DFT results

At the TASK level, FePd₂Cu (I4/mmm) shows a mean density of states in a window of roughly ±0.2 eV centred on EF of 0.356 states/eV per atom, an average electron speed at the Fermi level of 6.090 10⁵ m/s, a spin polarisation of the electronic states near the Fermi level of -44.41 % and a maximum local spin moment of 3.554 μB.
According to HSE, a sheet of MoVPt₂Se₈ (P2) (1-layer slab) (remark: doubtful: the cells may differ in a second way, such as a distortion that only some of them made, so their differences needn't come from the stated change) has a theoretical electronic band gap of 0.36 eV.
At the OFR2 level, neutral O at an interstitial site (Oᵢ) in Ti₂SbS (R3m) (52 atoms per supercell) shows a mean density of states in a window of roughly ±0.4 eV centred on EF of 0.699 states/eV per atom.
At the r²SCAN level, YMoW3Cu3O12 (R-3) shows a magnetic moment of 0.00 μB/atom.
According to WC, Pd₅AuIn₂ (I4/mmm) (remark: doubtful) has a mean density of states in a window of roughly ±0.4 eV centred on EF of 0.538 states/eV per atom.
At the BEEF-vdW level, Au substituting for Zn (site 2 of 2) in Zn3Ta2O8 (C2/c) (1 in 6) (remark: doubtful) shows a theoretical maximum gap around the Fermi energy of 1.798 eV. In the lab, undoped Zn3Ta2O8 (C2/c) shows a band gap of 4.5 eV (powder, UV-Vis diffuse reflectance).
According to r2SCAN+rVV10+SOC, BeZn₄S₃Te₂ (R3m) has a theoretical electronic band gap of 0.61 eV.
At the r²SCAN level, a neutral Y vacancy defect (VY) in Mg₃Y₃AgCuZn (P6̄) (27-atom cell, μi = μi(pure element)) shows a defect formation enthalpy ΔHf of 2.64 eV.
According to r²SCAN, a Hf-on-Sc substitution (HfSc) in Sc₂PBi (R3̄m) (1 of 14 replaced) has a mean density of states in a window of roughly ±0.4 eV centred on EF of 0.358 states/eV per atom.
At the r²SCAN level, Ta6Nb (C2/m) shows a shortest interatomic distance of 2.838 Å.
At the HSE level, a LiNbO₂(112̄0) slab (R3m) (d_slab = 10.1 Å) shows a theoretical electronic band gap of 0.95 eV.
At the HSE level, the (010) surface of La2AlSi (Pmc21) (18.2 Å film) (remark: doubtful: it includes the strain energy of another functional's geometry) shows an E_surf of 1.15 J m⁻².
At the GGA-PBEsol level, the (100) surface of CsO2Cl (Cmcm) (9.7 Å film) shows an E_surf of 0.19 J m⁻².
According to N12-SX, a SrTe₂(100) slab (I4/mcm) (d_slab = 10.4 Å) has a theoretical Eg^dir of 1.969 eV.
At the r²SCAN level, a neutral Sr vacancy defect (VSr) (6-fold site) in Sr₃MgCu₃ (P2₁/m) (28-atom cell, μi = μi(pure element)) shows a defect formation enthalpy ΔHf of 1.73 eV.
At the TM level, a Mn-on-Cu substitution (MnCu) in stannite Cu₂HgGeS₄ (1 of 8 replaced) (remark: doubtful: the moment doesn't fit the electron count, so bands are partly filled on this k-mesh) shows a total spin moment ms of the cell of 4.585 μB and a maximum local spin moment of 4.155 μB.
At the HSE level, a neutral O vacancy in Zr6NO2 (Pnnm) (36-atom cell, from the pure elements) (remark: doubtful: it includes the strain energy of another functional's geometry) shows a defect formation enthalpy ΔHf of 5.48 eV.
According to GGA-PBEsol, a neutral Pd vacancy (site 3 of 5) in ScVPd14 (P4/mmm) (32-atom cell) has a mean density of states in a window of roughly ±0.4 eV centred on EF of 1.162 states/eV per atom, a spin polarisation of the electronic states near the Fermi level of 7.10 % and a maximum local spin moment of 0.712 μB.
At the HSE level, a Ca-on-Cd substitution (CaCd) in chalcopyrite CdSiAs₂ (1 of 8 replaced) shows a theoretical maximum gap around the Fermi energy of 1.448 eV and a theoretical E_gap (HOMO-LUMO) of 1.448 eV. In the lab, undoped CdSiAs2 (I-42d) shows a band gap of 1.6 eV.
At the optB88-vdW level, the (010) surface of SrScCuTe3 (P21/m) (8.4 Å film) shows an ionization energy of 4.79 eV.
According to TASK, a sheet of In2Po5 (C2/m) (1 layer) has an E_vac − E_CBM of 3.21 eV.
At the LDA level, a sheet of CdMn₂Br₆ shows an E_vac − E_CBM of 4.66 eV.
At the r²SCAN level, a Ge-on-Al substitution (GeAl) (site 2 of 3) in Ti₄MoAl₃ (P4/mmm) (1 of 12 replaced) shows a mean density of states in a window of roughly ±0.4 eV centred on EF of 0.724 states/eV per atom.
According to HSE, LuScNi₂Ga₄ (Amm2) has a longitudinal sound velocity vl (polycrystalline) of 5.000 km/s, a S-wave velocity of the polycrystalline material of 2.881 km/s and a Debye temperature ΘD from the average sound velocity of 378.2 K.
At the MACE-MPA-0 (machine-learned potential) level, a HfTiSe₄(110) slab (Imma) (d_slab = 5.2 Å) shows an E_surf of 0.26 J m⁻².
According to PET-OMAD-S (machine-learned potential), LaY₂In₆ (P6/mmm) has an average volume per atom of 25.1 Å³ per atom.
At the PET-OMAD-S (machine-learned potential) level, a La₂Ag₂SiSn(112̄0) slab (P3m1) (d_slab = 4.6 Å) shows an E_surf of 0.97 J m⁻².
According to r²SCAN, CsRbSb2S4 (C2) has an average volume per atom of 35.3 Å³ per atom.
According to GGA-PBEsol, the (110) surface of Tl4InBr5 (I4/m) (22.0 Å film) has an ionization energy of 4.82 eV.
According to r2SCAN+D4, a neutral Ga-on-Al antisite (site 1 of 2) in GaAl2N3 (C2/m) (48-atom cell, from the pure elements) (remark: doubtful: it includes the strain energy of another functional's geometry) has a defect formation enthalpy ΔHf of 2.62 eV.
At the r²SCAN level, As substituting for Ti in geikielite (MgTiO3) (R-3) (1 in 8) shows a total spin moment ms of the cell of 1 μB and a maximum local spin moment of 0.262 μB.
According to LDA, neutral Mn on the Al site (MnAl) (next to 9 Al and 2 Co) in MnCoAl₁₂ (Amm2) (42 atoms per supercell) has a mean density of states in a window of roughly ±0.4 eV centred on EF of 0.351 states/eV per atom, a spin polarisation of the electronic states near the Fermi level of -8.61 %, a total spin moment ms of the cell of 3.373 μB and a maximum local spin moment of 3.393 μB.